Calculated properties

- CoMo2Ti3 (P4/mmm): r2SCAN volume per atom 14.9 Å³/atom
- CdGaPt2 (Fmmm): rev-vdW-DF2 volume per atom 16.1 Å³/atom
- GaScY (Pnma): PBEsol volume per atom 22.9 Å³/atom
- Ga3HfTl6Zr2 (Fmmm): r2SCAN volume per atom 21.8 Å³/atom
- Ag4AuMg2Pd5 (Cm): SevenNet-l3i5 (machine-learned potential) volume per atom 16.8 Å³/atom
- BiCa2O6P (Cmc21): OFR2 volume per atom 13.9 Å³/atom
- Sr2ScSbO6 (P21/c): PBEsol volume per atom 12.9 Å³/atom
- Sr6N2OF3 (C2/m): SevenNet-0 (machine-learned potential) volume per atom 19.1 Å³/atom
- Sr5SSe4 (I4/mmm): PET-OMat-S (machine-learned potential) volume per atom 30.6 Å³/atom
- Se5TaV (Pmn21): HSE06+D3 volume per atom 31.4 Å³/atom
- F6FeLiRa (P312): PBEsol volume per atom 15.2 Å³/atom
- Na4Cd4P2BiSb (Pm): r2SCAN volume per atom 25.1 Å³/atom
- Bi4CsKMg4Na2 (I4mm): PBEsol volume per atom 33.3 Å³/atom
- Ti3Ni4Ge4 (Immm): PBEsol volume per atom 13.5 Å³/atom
- MnCoGa (I4mm): r2SCAN volume per atom 12.8 Å³/atom
- Sb2SeTe2 (C2/m): r2SCAN+D3(BJ) volume per atom 31.0 Å³/atom; vs expt.: Sb2SeTe2 (R-3m): volume 30.32 Å³/atom (302 K, diffraction)